Computed values

InGa2As3 (Cm) (under +0.8% of biaxial strain in the (10-10) plane ({211} on the underlying cubic axes)) was studied in DFT-r2SCAN, where its computed energy gap between occupied and unoccupied states equals 0.186 eV.
Within DFT-PBEsol, neutral V_Ga in GaAlP2 (P3m1, trigonal) (36-atom supercell, referenced to the pure elements) (remark: doubtful) is found to have a formation energy E_f of 4.37 eV.
A (0 0 1)-oriented surface of B1 LiH (22.1 Å slab) was studied in PBEsol+D3(BJ), where its computed lowest direct band-gap energy E_dir equals 2.353 eV.
Within rVV10, a freestanding sheet of NiO8ICl (R3, rhombohedral) (1 monolayer) is found to have a largest single-site spin moment (m_max) of 1.523 Bohr magnetons.
Within DFT-PBE, the (10-10) surface of HfZr (R-3m) (5.4 Å film) is found to have a vacuum work function of 3.27 eV.
The (111) surface of Al (Fm-3m) (7.0 Å film) was studied in MS2, where its surface energy equals 0.93 J/m2. Experiment gives Al (fcc, Fm-3m) a mean surface energy of 1.14 J/m².
Within MACE-MPA-0 (machine-learned potential), a (11-20)-oriented surface of Pb5S2Se2Te (R-3m, rhombohedral) (4.3 Å slab) is found to have a surface energy of 0.15 J/m2.
Cl substituting for Se (site 1 of 3) in Ge4SSe3 (Pm) (16.7% Cl) was studied in rVV10, where its a-axis lattice constant equals 4.548 Å, its lattice parameter b equals 3.822 Å, its c equals 11.08 Å, its average distance from the dopant site to its 3 nearest neighbors equals 2.942 Å and its per-atom volume change ΔV/V0 equals -1.314 %.
Within DFT (LDA), a sheet of Bi3SbS6 (remark: doubtful) is found to have a CBM depth below vacuum of 5.48 eV.
Sb substituting for Sn in Au5Sn (R32) (1 in 4) was studied in DFT-r2SCAN (remark: doubtful), where its substitution energy E_sub equals 0.37 eV.
Within DFT-PBEsol, neutral Mo_Pt in Mo6AlPt (Pm-3, cubic) (32 atoms per supercell) is found to have a near-Fermi-level density of states (DOS, window half-width ≈ 0.4 eV) of 0.676 states/eV per atom.
Within DFT-PBEsol, YNbO4 (P2_1/c, monoclinic) is found to have a mean interatomic distance between niobium and its 6 nearest neighbouring atoms of 1.995 Å.
Within PET-MAD-S 1.6 (machine-learned potential), CoNiSi4 (P4/mmm, tetragonal) is found to have a cell volume per atom of 12.6 A^3/atom.
Neutral V_Na in rock-salt NaCl (Fm-3m, cubic) (chlorine-rich, 32 atoms/cell) was studied in DFT-PBE, where its formation energy E_f equals 1.22 eV.
Neutral V_C in tetragonal SrC2 (I4/mmm, tetragonal) (carbon-rich, 48 atoms/cell) was studied in DFT-r2SCAN (remark: doubtful), where its formation energy E_f equals 3.33 eV.
Within DFT-PBE, neutral Si_Ge in GeSi7 (P-43m, cubic) (germanium-rich, 32 atoms/cell) is found to have a formation energy E_f of -0.09 eV.
Within DFT (LDA), GeFe2O4 (Fd-3m, cubic) is found to have a cell volume per atom of 10.2 A^3/atom. As measured, GeFe2O4 (Fd-3m) has a volume of 10.63 Å³/atom (diffraction).
A (0 1 0)-oriented surface of SnGeS2 (Cm, monoclinic) (7.7 Å slab) was studied in DFT (LDA), where its CBM depth below vacuum equals 4.09 eV.
Within DFT-PBEsol, a (11-20)-oriented surface of Cs4CdAsP (R3m, rhombohedral) (9.3 Å slab) is found to have a computed lowest direct band-gap energy E_dir of 0.515 eV.
Within optB88-vdW, ThIrCd (P-62m, hexagonal) (remark: doubtful: it includes the strain energy of another functional's geometry) is found to have a ΔEf of -0.67 eV atom⁻¹.
PdNiGeSi (Pmc2_1, orthorhombic) was studied in DFT-PBEsol, where its a-axis lattice constant equals 3.394 Å, its lattice parameter b equals 5.928 Å and its c equals 5.486 Å.
FeTi2S2Se2 (C2/m, monoclinic) was studied in DFT-PBEsol, where its ΔEf equals -1.12 eV atom⁻¹.
galena (PbS) (Fm-3m) was studied in DFT-HSE06, where its computed lowest direct band-gap energy E_dir equals 0.702 eV. When PbS (Fm-3m) is measured, the smallest direct gap is 0.41 eV (rocksalt, 300 K).
Within PET-MAD-S 1.6 (machine-learned potential), the (11-20) surface of AgIn (P3m1) (8.2 Å film) is found to have a surface energy of 0.51 J/m2.
Within PW91, the (0001) surface of Pb3Sn (P63/mmc) (5.6 Å film) (remark: doubtful) is found to have a near-Fermi-level density of states (DOS, window half-width ≈ 0.2 eV) of 0.573 states/eV per atom.
Within PET-OMAD-S+D3(BJ) (machine-learned potential), In4AlGa3S3Se5 (Pm, monoclinic) is found to have a bulk modulus K of 37 GPa.
Within DFT-PBEsol, Sn substituting for Sb in CuPt-ordered Ga2AsSb (R3m) (1 in 7) is found to have a near-Fermi-level density of states (DOS, window half-width ≈ 0.4 eV) of 0.126 states/eV per atom.
A (11-20)-oriented surface of CoCuAl3 (P3m1, trigonal) (4.0 Å slab) was studied in DFT (LDA), where its vacuum work function equals 4.69 eV.
Within HSE06@PBE, W3S5Te (Cm) is found to have a computed lowest direct band-gap energy E_dir of 1.721 eV.
A (11-20)-oriented surface of InGaAl2Sb4 (R3m, rhombohedral) (8.8 Å slab) was studied in PET-MAD-S 1.6 (machine-learned potential), where its surface energy equals 0.56 J/m2.
Within PW91, a neutral C interstitial in Ti2C (Fd-3m) (24-atom cell, C-rich) (remark: doubtful: it includes the strain energy of another functional's geometry) is found to have a formation energy E_f of -1.89 eV.
Within revPBE, a (1 1 0)-oriented surface of altaite (PbTe) (11.4 Å slab) (remark: doubtful: it includes the strain energy of another functional's geometry) is found to have a surface energy of 0.27 J/m2.